DFT results

Compound  Space group  System  lab value  Method  Remark  Result
AuInSb  F-43m, #216  (110) surface plane, slab thickness = 7.1 Å  -  HSE  -  theoretical band gap 0.00 eV
K<sub>2</sub>GeF<sub>6</sub> (potassium germanium fluoride)  P-3m1, #164  point defect O<sub>i</sub> (q = 0), 27-atom supercell  -  vdW-DF-cx  -  theoretical largest energy gap near the Fermi level 3.564 eV; theoretical E<sub>gap</sub> (HOMO-LUMO) 3.564 eV
SrAu<sub>4</sub>In  F-43m, #216  -  -  SCAN  -  reflectance R at λ = 589 nm 66.52 %; real part of the complex refractive index at 589 nm 2.013; optical constant k at λ = 589 nm 3.869; real part of the complex refractive index at 193 nm 1.328; optical constant k at λ = 193 nm 1.525
TiMo<sub>2</sub>Se<sub>6</sub>  P3m1, #156  point defect Sb<sub>Se</sub> (site 6 of 6), 1/24 substitution  -  GFN1-xTB (tight binding)  doubtful: it relaxed to a cell whose proportions differ from the given one's by over 8%  mean density of states in a window of roughly ±0.4 eV centred on E<sub>F</sub> 0.610 states/eV per atom
HfAuIn  Cmcm, #63  -  -  optB86b-vdW  doubtful: it includes the strain energy of another functional's geometry  ΔE<sub>f</sub> -0.35 eV per atom
Ba<sub>2</sub>HgAsBi  Cmc2<sub>1</sub>, #36  (110) surface plane, slab thickness = 9.2 Å  -  mTASK  -  electron affinity (EA) 0.75 eV
LuNbN<sub>2</sub>  P6<sub>3</sub>/mmc, #194  point defect V<sub>Nb</sub> (q = 0), 32-atom supercell, referenced to the pure elements  -  PET-MAD-S 1.6 (machine-learned potential)  -  formation enthalpy 4.78 eV
SnO<sub>2</sub> (tin(IV) oxide)  Pnma, #62  (001) surface plane, slab thickness = 16.9 Å  SnO2 (rutile, P42/mnm): ionisation energy 8.5 eV  HSE  -  E<sub>vac</sub> − E<sub>VBM</sub> 9.24 eV
HfTiSi<sub>2</sub>O<sub>8</sub>  Cm, #8  point defect V<sub>O</sub> (q = 0) (site 3 of 8), 36-atom supercell  -  PBEsol+DMFT  -  largest long-lived d-shell local moment in the paramagnetic state 0.875 μB; largest instantaneous d-electron local moment 1.266 μB
ScCuHfSe4  Imma  Co substituting for Cu, 1 in 4  -  SCAN+rVV10  doubtful: the moment doesn't fit the electron count, so bands are partly filled on this k-mesh  M<sub>tot</sub> per cell 2.112 μB; largest single-site spin moment (m<sub>max</sub>) 1.983 μB
Cu<sub>2</sub>SiS<sub>3</sub>  Fdd2, #43  (010) surface plane, slab thickness = 16.5 Å  bulk Cu2SiS3 (Cc): band gap 2.56 eV (powder)  HSE  -  theoretical minimum direct energy gap 2.402 eV
Ag<sub>2</sub>GeTe<sub>3</sub>  Cmc2<sub>1</sub>, #36  (110) surface plane, slab thickness = 13.2 Å  -  r²SCAN  -  surface energy per unit area 0.21 J/m^2
A15 Mo<sub>3</sub>Ge  -  point defect Pd<sub>Ge</sub>, 1/8 substitution  -  optB88-vdW  doubtful: it includes the strain energy of another functional's geometry  substitution energy 0.28 eV
PtSeTe  P-3m1, #164  point defect V<sub>Pt</sub> (q = 0) (next to 6 Te), 36-atom supercell  -  HSE06+D3(BJ)  -  mean density of states in a window of roughly ±0.4 eV centred on E<sub>F</sub> 0.307 states/eV per atom
BiTaO4  P-1  Ru substituting for Bi (site 2 of 2), 1 in 4  -  r²SCAN  -  substitution energy 2.83 eV
V2WSi2  P4/mbm  (100) surface, 19.3 Å film  -  LDA  -  mean density of states in a window of roughly ±0.2 eV centred on E<sub>F</sub> 0.804 states/eV per atom